Calculated properties

r2SCAN gives Ac2O6TiZn (P4mm) an ab-plane hole mass of 1.1 m₀ and a hole eff. mass (c direction) of 0.96 m₀. r2SCAN+U+rVV10 gives HgCoCl4 (P-42c) an ab-plane hole mass of 1.6 m₀ and a hole eff. mass (c direction) of 20 m₀. r2SCAN+rVV10 predicts that As2Cd (I4122) has an ab-plane hole mass of 0.63 m₀ and a hole eff. mass (c direction) of 0.27 m₀. Experimentally, it has a hole mass of 0.346 m_e (in the basal plane, cyclotron resonance) and a hole mass of 0.094 m_e (along c, cyclotron resonance). r2SCAN+rVV10 gives BiCdCl (Cm) a hole effective mass mh* at 15° from [100] of 0.26 m₀, a b-axis hole effective mass of 1.6 m₀ and an effective mass of holes at 15° to the ab-plane normal of 2.8 m₀. r2SCAN+rVV10 gives CsKSnF4 (I4mm) an ab-plane hole mass of 1.5 m₀. r2SCAN+rVV10 predicts that Br2CsGeI (P4/mmm) has an ab-plane hole mass of 0.074 m₀ and a hole eff. mass (c direction) of 0.037 m₀. r2SCAN gives BaHgO6Se2 (R-3) an ab-plane hole mass of 5.2 m₀ and a hole eff. mass (c direction) of 1.4 m₀. r2SCAN+rVV10 predicts that C11H9ClN4OS2 (P-1) has a hole eff. mass (c direction) of 1.2 m₀ and a hole effective mass mh* at 2° from [100] of 4.4 m₀.